Simulation summary

GW (G0W0 from LDA) run on cubic K3Sb [Fm-3m] finished: calculated minimum vertical band gap = 1.247 eV [experiment: band gap = 1.4 eV (cubic, p-type photocathode)]
PBEsol run on stishovite (SiO2) [P42/mnm] finished: calculated minimum vertical band gap = 5.482 eV [experiment: optical gap = 8.75 eV (single crystal, 290 K, optical absorption threshold)]
B3LYP run on frankdicksonite (BaF2), -3% biaxial strain in the (111) plane, other dimensions held finished: calculated minimum vertical band gap = 9.517 eV [experiment: unstrained BaF2 (fluorite, Fm-3m): smallest direct gap = 11.0 eV (single crystal, Γ15-Γ1 interband transition, above exciton peak, reflection spectra)]
PBE+rVV10L run on AlBNAs [R3m], -3% uniaxial strain along [0001], other dimensions held finished: calculated minimum vertical band gap = 0.798 eV
GW (G0W0 from PBE) run on zinc-blende GaAs [F-43m] finished: calculated minimum vertical band gap = 1.338 eV [experiment: band gap = 1.4 eV (zincblende)]
GW (G0W0 from PBE) run on ordered Sc0.5Al0.5N [P3m1] finished: calculated minimum vertical band gap = 4.539 eV
HSE06@PBE run on zinc-blende InP [F-43m], +0.75% biaxial strain in the (111) plane finished: calculated minimum vertical band gap = 1.204 eV [experiment: unstrained InP (zincblende, F-43m): band gap = 1.34 eV (300 K, direct)]
LAK run on GaBAs2 [R3m], -2.25% biaxial strain in the (0001) plane finished: calculated minimum vertical band gap = 0.884 eV